[vdW-DF-C09] RuCu2Al in F-43m (remark: without LO-TO splitting): highest-frequency Γ mode without LO–TO splitting = 335 cm-1
[LAK] V3Nb3Pt2 in R32 (remark: doubtful: the average over energy may be far from the value at the Fermi level itself, and can even change the other way): electronic DOS in a window of about ±0.2 eV centered on the Fermi energy = 1.326 states/eV per atom
[PET-OMat-S+D3(BJ) (machine-learned potential)] InGa4PAs4 in R3m: cell volume per atom = 23.5 Å³/atom
[r2SCAN] CuAgCl2 in P-4m2: cell volume per atom = 22.5 Å³/atom
[r2SCAN] FePt4Ni4 in I4/mmm: second-order elastic constant C13 = 182.5 GPa, second-order elastic constant C33 = 332.7 GPa, second-order elastic constant C44 = 132.6 GPa, max. atomic spin moment m_s = 3.363 μB, Poisson's ratio ν_H in the Hill approximation = 0.308, aggregate compressional wave velocity V_P = 4.925 km s⁻¹
[HSE06] SnO2 (tin(IV) oxide) in Pnma: computed lowest direct bandgap = 3.016 eV; vs measured: SnO2 (P42/mnm): band gap = 3.6 eV (bulk)
[PET-OMat-S (machine-learned potential)] ZnHg4S2Te3 in R3m: cell volume per atom = 31.4 Å³/atom
[PBEsol+D3] Sb2S2Te in R-3m, ε_biax = +0.75% in the (0001) plane: cell volume per atom = 25.4 Å³/atom
[LDA] ordered CrSe1.5S0.5 in Cm (remark: doubtful: it includes the strain energy of another functional's geometry): enthalpy of mixing ΔH_mix from the P63/mmc end members CrS2 and CrSe2 = 14.05 meV per atom
[rVV10] ZrTiVS6 in P3m1, on the lattice of ZrTiSnS6: electronic DOS in a window of about ±0.2 eV centered on the Fermi energy = 0.387 states/eV per atom, degree of spin polarisation around E_F = 82.54 %, max. atomic spin moment m_s = 1.209 μB
[PBEsol] VGaO2 in R-3m: lowest optical phonon frequency at Γ (imaginary shown as negative) = 85.14 cm-1
[r2SCAN] CdSiN2 in I-42d, biaxially strained by +2.4% in the (001) plane, cell otherwise fixed: lowest optical phonon frequency at Γ (imaginary shown as negative) = 116.8 cm-1, mean electronic dielectric constant ε_∞ = 5.532, n_∞ (orientational average) = 2.352, birefringence Δn (n_e − n_o) = -0.070
[r2SCAN] FePt2Ni in P4/mmm: lattice parameter a = 3.855 Å, c-axis lattice parameter = 3.641 Å, volumetric mass density = 15.49 g/cm^3, ⟨d_NN⟩ = 2.651 Å, minimum first-shell distance around Fe = 2.651 Å, maximum first-shell bond length around iron = 2.726 Å; vs measured: a = 3.871, c = 3.635 Å (ferronickelplatinum), density = 15.39 g/cm³ (ferronickelplatinum)
[r2SCAN+rVV10] Ta5Mo in P4/mmm: cell volume per atom = 17.4 Å³/atom
[PBEsol] Mg4TiSiO8 in F-43m (remark: doubtful): electron effective mass = 3.65 m_0
[r2SCAN-L] MgCdZnO3 in P-3m1, -2% axial strain in the [0001] direction: strain energy per atom = 3.060 meV per atom, σ_uniaxial (tensile > 0) = -4.601 GPa
[DD-r2SCANH] BaSiTeO6 in P-6c2: computed band gap = 6.93 eV
[SCAN] antiperovskite Ca3SnO in Pm-3m: cell volume per atom = 22.4 Å³/atom; vs measured: volume = 22.59 Å³/atom (diffraction)
[r2SCAN] CaGaAlSe4 in Cmcm: computed band gap = 1.40 eV
[PBEsol] Ca3Mn2O5 in Immm: Poisson's ratio ν_H in the Hill approximation = 0.226, aggregate compressional wave velocity V_P = 7.453 km s⁻¹, transverse elastic wave velocity in the polycrystal = 4.432 km s⁻¹, θ_D from elastic constants = 638.2 K
[r2SCAN+D4] Cu3O in P-31m: cell volume per atom = 10.6 Å³/atom
[HSE06] MgAs2O6 in P-31m, -0.8% axial strain in the [11-20] direction: c-axis lattice parameter = 4.566 Å, volumetric mass density = 5.037 g/cm^3, ⟨d_NN⟩ = 1.851 Å, minimum first-shell distance around O = 1.813 Å, maximum first-shell bond length around oxygen = 1.822 Å, mean lateral strain ε_lat = 0.218 %
[r2SCAN] ThCdNAs in R-3m: cell volume per atom = 20.9 Å³/atom
[HSE12s] Ti6Ga2N in P-3m1: computed band gap = 0.00 eV
[PBEsol] Mg2CdZnSe4 in P-4m2 (remark: without LO-TO splitting): highest-frequency Γ mode without LO–TO splitting = 327 cm-1
[rVV10] GaCl (gallium(I) chloride) in Cmcm, -0.8% axial strain in the [001] direction (remark: without LO-TO splitting): highest-frequency Γ mode without LO–TO splitting = 303 cm-1
[r2SCAN] IrAlCu6 in P4/mmm: formation enthalpy = -0.06 eV/atom
[r2SCANh] ScGa2N3 in Immm, keeping the ScIn2N3 lattice: computed band gap = 1.18 eV
[r2SCAN] Sb3AlNAs3 in Cm, biaxially strained by +3% in the (001) plane, cell otherwise fixed (remark: doubtful: it relaxed to a cell whose proportions differ from the given one's by over 8%): strain energy per atom = 9.543 meV per atom, mean in-plane normal stress in the tension-positive convention = 1.775 GPa
[HISS+SOC] Zr2PtPdGe2 in P-6m2: electronic DOS in a window of about ±0.2 eV centered on the Fermi energy = 0.511 states/eV per atom
[HSE06] Li2SnN2 in P-3m1: cell volume per atom = 9.9 Å³/atom
[SCAN0] ordered Ga0.75Al0.25Sb in Pmm2: computed band gap = 1.57 eV